Calculated properties

r2SCAN meta-GGA run on β-AgI [P63mc] finished: V/N = 35.6 Å³ per atom; vs expt.: volume = 34.03 Å³/atom (diffraction)
r2SCAN+D4 run on eta-TiNi3 [P63/mmc] finished: V/N = 11.3 Å³ per atom; vs expt.: volume = 11.67 Å³/atom (diffraction)
vdW-DF3-opt2 run on B1 Na1 O2 [R-3c] finished: V/N = 10.8 Å³ per atom; vs expt.: volume = 11.08 Å³/atom (diffraction)
revPBE+D3 run on Bi4 Ge3 O12 [I-43d] finished: V/N = 15.4 Å³ per atom; vs expt.: volume = 15.34 Å³/atom (diffraction)
B3LYP run on α-BaZn2As2 [Pnma] finished: V/N = 24.7 Å³ per atom; vs expt.: volume = 23.19 Å³/atom (diffraction)
revTPSS run on corundum-type Mg4Ta2O9 [P-3c1] finished: V/N = 10.9 Å³ per atom; vs expt.: volume = 10.82 Å³/atom (diffraction)
DFT (PBE) run on CdI2-type GeI2 finished: V/N = 41.6 Å³ per atom; vs expt.: GeI2 (P-6m2): volume = 32.94 Å³/atom (diffraction)
AM05 run on SrHI3O9 [P21/c] finished: V/N = 15.2 Å³ per atom
BLYP run on Ni2ZrSn [Fm-3m] finished: V/N = 16.5 Å³ per atom; vs expt.: volume = 15.45 Å³/atom (diffraction)
DFT (PBE) run on Cu2 S4 Sn1 Zn1 [I-4] finished: V/N = 20.4 Å³ per atom; vs expt.: volume = 20.02 Å³/atom (293 K, diffraction)
AFQMC run on Mg2Si [Fm-3m], on the r2SCAN structure (remark: in a supercell of 12 atoms, carried to the infinite crystal by the RPA) finished: V/N = 21.1 Å³ per atom; vs expt.: volume = 21.22 Å³/atom (diffraction)
PBE+D3 run on BaDy2CuO5 [Pnma] finished: V/N = 13.6 Å³ per atom; vs expt.: volume = 13.81 Å³/atom (diffraction)
rev-vdW-DF2 run on O2 Sr1 [I4/mmm] finished: V/N = 14.0 Å³ per atom; vs expt.: volume = 13.76 Å³/atom (diffraction)
r2SCAN+D3 run on B6 O1 [R-3m] finished: V/N = 7.2 Å³ per atom; vs expt.: volume = 7.34 Å³/atom (diffraction)
BLYP run on antifluorite Be2B [Fm-3m] finished: V/N = 8.0 Å³ per atom; vs expt.: volume = 8.49 Å³/atom (diffraction)
r2SCANh run on MnBr2 [P-3m1] finished: V/N = 28.2 Å³ per atom